Calculated properties

Cd3MgS2Te2 in Pmm2 by MN15-L → calculated band gap E_g 1.3 eV
C12H16CdN2S8 in C2/m, ε_biax = +1.6% in the (010) plane by DSH → calculated band gap E_g 3.7 eV
mercury(II) selenide in P3221, +1.6% axial strain in the [1-100] direction by HSE06 → calculated band gap E_g 2.1 eV; vs expt.: unstrained HgSe (F-43m): band gap 0.0 eV (zero-gap material)
AgF2H in R-3m by HSE06@PBE → calculated band gap E_g 3.5 eV
Cu6Si2O7 in P2/c by HSE06 → calculated band gap E_g 1.6 eV
SrCa2MoN4 in Pmn21, at 8 GPa by DD-r2SCANH → calculated band gap E_g 3.9 eV
Al2P4N3As3 in Amm2 by HSE12s+SOC → calculated band gap E_g 0.0 eV
strontium dichloride in P-3m1 by evGW0@r2SCAN → calculated band gap E_g 8.4 eV; vs expt.: SrCl2 (Fm-3m): band gap 7.5 eV (Cl K and L2)
Ti8W in I4/mmm, using the V8W cell parameters by HSE06 → calculated band gap E_g 0.0 eV
ordered InP0.5As0.25Sb0.25 in P3m1 by B3PW91 (remark: doubtful: the run may have ended in a false, metastable or unconverged electronic or spin state) → calculated band gap E_g 0.6 eV
In7Te10 in R32, external pressure of 3 GPa by GW (G₀W₀@r2SCAN) → calculated band gap E_g 1.7 eV
La2In2O4I3Br in I4mm by GW (G₀W₀@HSE06) → calculated band gap E_g 1.9 eV